First-principles data

PdSr2O4 in #55 was studied in hybrid DFT (HSE06), where its theoretical largest Eg near the Fermi energy equals 2.148 eV and its theoretical energy of the lowest unoccupied state relative to the highest occupied state equals 2.148 eV. Measurements on InAgO2 (R-3m) find an optical gap of 2.1 eV (from a Tauc plot, at an unstated temperature, by diffuse reflectance, on a powder). Within hybrid DFT (HSE06), the point defect Si_Ag in delafossite InAgO2 (1 in 7) is found to have a theoretical largest Eg near the Fermi energy of 0.896 eV and a theoretical energy of the lowest unoccupied state relative to the highest occupied state of 0.000 eV. In experiments on undoped Al2O3 (α, R-3c), the band gap is 8.8 eV (300 K). Within r2SCAN+D3(BJ), the point defect P_Al in Al2O3 in #60 (1 in 16) is found to have a theoretical largest Eg near the Fermi energy of 4.354 eV and a theoretical energy of the lowest unoccupied state relative to the highest occupied state of 4.354 eV. Experimentally, undoped Bi2O3 (P21/c) has a band gap of 2.8 eV (approximate). Within hybrid DFT (HSE06), the point defect Cd_Bi (5-fold site) in HP-Bi2O3 (12.5% Cd) is found to have a theoretical largest Eg near the Fermi energy of 2.110 eV and a theoretical energy of the lowest unoccupied state relative to the highest occupied state of 0.000 eV. The point defect Hg_In (site 1 of 2) in In2Sc3Y3N8 in #6 (1 in 4) was studied in hybrid DFT (HSE06), where its theoretical largest Eg near the Fermi energy equals 1.200 eV and its theoretical energy of the lowest unoccupied state relative to the highest occupied state equals 0.000 eV. S substituting for Cl in Ba2H2O2ClI in P3m1 (1 in 4) was studied in hybrid DFT (HSE06), where its theoretical largest Eg near the Fermi energy equals 4.155 eV, its theoretical energy of the lowest unoccupied state relative to the highest occupied state equals 0.324 eV, its total magnetization of the cell equals 1 Bohr magnetons and its largest local magnetic moment (spin contribution) equals 0.514 Bohr magnetons. In experiments on undoped Bi2Se2Te (alloy, R-3m), the band gap is 0.25 eV (ARPES at 10-80 K). Within rVV10, the point defect Cd_Bi in skippenite (Bi2Se2Te) in #166 (1 in 14) is found to have a theoretical largest Eg near the Fermi energy of 0.662 eV and a theoretical energy of the lowest unoccupied state relative to the highest occupied state of 0.000 eV. Within DD-r2SCANH, the neutral point defect In_Tl in InTlK2O4 in #10 (32-atom cell) is found to have a theoretical largest Eg near the Fermi energy of 3.665 eV and a theoretical energy of the lowest unoccupied state relative to the highest occupied state of 3.665 eV. The point defect Bi_Sb (3-fold site) in Sb2AsSe2 in #12 (1 in 12) was studied in HSE06+D3(BJ), where its theoretical largest Eg near the Fermi energy equals 0.309 eV and its theoretical energy of the lowest unoccupied state relative to the highest occupied state equals 0.309 eV. The neutral point defect Cr_Co in Co3CrMg2S8 in #166 (28-atom cell) was studied in MS-B86bl (remark: not the ground state), where its theoretical largest Eg near the Fermi energy equals 1.091 eV and its theoretical energy of the lowest unoccupied state relative to the highest occupied state equals 1.091 eV. Measurements on In2Ba2O5 (Ima2) find an optical gap of 2.94 eV (at an unstated temperature, by diffuse reflectance spectroscopy, on a polycrystal). Within hybrid DFT (HSE06), In2Ba2O5 in #123 is found to have a theoretical largest Eg near the Fermi energy of 1.510 eV and a theoretical energy of the lowest unoccupied state relative to the highest occupied state of 1.510 eV. Within r2SCAN+D3(BJ), P substituting for Se in a sheet of HfPtS3Se (16.7% P) is found to have a theoretical largest Eg near the Fermi energy of 0.974 eV and a theoretical energy of the lowest unoccupied state relative to the highest occupied state of 0.974 eV. The point defect Br_O (site 3 of 3) in thortveitite (Sc2Si2O7) in #12 (1 in 21) was studied in HISS, where its theoretical largest Eg near the Fermi energy equals 5.226 eV, its theoretical energy of the lowest unoccupied state relative to the highest occupied state equals 1.732 eV, its total magnetization of the cell equals 1 Bohr magnetons and its largest local magnetic moment (spin contribution) equals 0.368 Bohr magnetons. Within r2SCAN+D3(BJ), the point defect Sb_Te (site 2 of 3) in Cd3Mg2Se2Te3 in #8 (1 in 9) is found to have a theoretical largest Eg near the Fermi energy of 1.274 eV and a theoretical energy of the lowest unoccupied state relative to the highest occupied state of 0.000 eV. Within r2SCAN+D3(BJ), ZnHg2CdS4 in #160 is found to have a theoretical largest Eg near the Fermi energy of 0.627 eV and a theoretical energy of the lowest unoccupied state relative to the highest occupied state of 0.627 eV. S substituting for O (next to 1 Al) in Ca3Al2O6 in I4/mmm (1 in 30) was studied in CAM-B3LYP, where its theoretical largest Eg near the Fermi energy equals 7.537 eV and its theoretical energy of the lowest unoccupied state relative to the highest occupied state equals 7.537 eV. A neutral Cu-on-Au antisite in Cs4AuCuAs2 in C2/m (32-atom cell) was studied in hybrid DFT (HSE06), where its theoretical largest Eg near the Fermi energy equals 1.596 eV and its theoretical energy of the lowest unoccupied state relative to the highest occupied state equals 1.596 eV. In experiments on V2O5 (phase not stated), the optical gap is 2.2 eV (undoped). V2O5 in #43 was studied in MS2, where its theoretical largest Eg near the Fermi energy equals 3.099 eV and its theoretical energy of the lowest unoccupied state relative to the highest occupied state equals 3.099 eV. The neutral point defect Ba_i in CdBaOPo in #186 (32-atom cell) was studied in DFT (r2SCAN), where its theoretical largest Eg near the Fermi energy equals 1.133 eV and its theoretical energy of the lowest unoccupied state relative to the highest occupied state equals 0.000 eV. In the lab, undoped UO3 (phase not stated) shows a band gap of 2.3 eV. Within hybrid DFT (HSE06), the point defect Nb_U in high-pressure UO3 (1 in 8) (remark: doubtful) is found to have a theoretical largest Eg near the Fermi energy of 2.231 eV. Within optB88-vdW, Si substituting for Al (site 2 of 2) in InGaAl2P4 in I-4 (1 in 10) is found to have a theoretical largest Eg near the Fermi energy of 1.725 eV and a theoretical energy of the lowest unoccupied state relative to the highest occupied state of 0.000 eV. Within TPSSh, Y substituting for Cd in Cu2CdGeTe4 in I-42m (1 in 4) is found to have a theoretical largest Eg near the Fermi energy of 0.213 eV and a theoretical energy of the lowest unoccupied state relative to the highest occupied state of 0.000 eV. Within DD-r2SCANH, the neutral point defect V_Si in Ge5Si in #5 (48-atom cell) is found to have a theoretical largest Eg near the Fermi energy of 0.340 eV and a theoretical energy of the lowest unoccupied state relative to the highest occupied state of 0.340 eV. The point defect Cd_Nb in NbLaBa2O6 in #12 (1 in 4) was studied in hybrid DFT (HSE06) (remark: doubtful), where its theoretical largest Eg near the Fermi energy equals 3.367 eV.